First-principles data

compound	space group	system	lab value	method	remark	result
cubic Rb2NaAlCl6	Fm-3m	-	-	evGW0@r2SCAN	-	energy at which optical absorption first reaches 10 per micrometre 9.310 eV; power reflection coefficient at 589 nm 5.206 %; refractive index at 589 nm 1.591; k (589 nm) 0.000; refractive index at 193 nm 1.717; k (193 nm) 0.000
KSePTe	Cc	-	-	r2SCAN meta-GGA	-	atomic volume 37 Å³ per atom
VTe<sub>2</sub>	#187	(0001) in-plane biaxial strain of +2%, no out-of-plane cell relaxation	-	optB88-vdW+U	-	net spin moment 0.5 μB/atom
ScSbO<sub>4</sub>	#13	-	-	SevenNet-l3i5+D3(BJ) (machine-learned potential)	-	K<sub>0</sub> 162 GPa
Ca<sub>2</sub>Br<sub>3</sub>F	#224	-	-	r2SCAN meta-GGA	-	atomic volume 27 Å³ per atom
InS	#160	in the unit cell of InSe	unstrained InS (orthorhombic, Pnnm): smallest direct gap = 2.58 eV (single crystal, 10 K, optical absorption)	rev-vdW-DF2	-	calculated direct gap E<sub>g</sub>,dir 0.245 eV
ordered Zn<sub>0.5</sub>Cd<sub>0.5</sub>AsP	#1	-	-	r2SCAN meta-GGA	-	atomic volume 22 Å³ per atom
ordered Hf<sub>1.5</sub>Ti<sub>0.5</sub>Ge	#42	-	-	rev-vdW-DF2	-	formation energy per atom -0.6 eV/atom
GeH<sub>4</sub>	#217	-	-	r2SCAN+D3(BJ)	doubtful: two programs disagree under rev-vdW-DF2	atomic volume 14 Å³ per atom
AgMg<sub>2</sub>GaTe<sub>4</sub>	#121	-	-	DFT (PBEsol)	-	elastic tensor component C<sub>13</sub> 35.49 GPa; elastic tensor component C<sub>33</sub> 52.79 GPa; elastic tensor component C<sub>44</sub> 17.82 GPa; ν (Hill average) 0.351; longitudinal sound velocity v<sub>l</sub> (polycrystalline) 3.517 km s⁻¹; polycrystalline shear wave velocity 1.685 km s⁻¹
MgBeCd4Se2Te4	C2	+2% uniaxial strain along [010], other dimensions held	-	r2SCAN meta-GGA	-	mean nearest-neighbour distance 2.615 Å; distance from cadmium to the closest atom in its first coordination shell 2.699 Å; maximum first-shell Cd–neighbour separation r<sub>max</sub> 2.841 Å
BiSb<sub>3</sub>Ge<sub>2</sub>O<sub>10</sub>	#1	-	-	r2SCAN meta-GGA	-	density 6.207 g/cm3; mean nearest-neighbour distance 1.880 Å; a 5.189 Å; cell parameter along the b axis 5.525 Å; c lattice constant 8.620 Å; average bond length from Bi to its 6 closest atoms 2.397 Å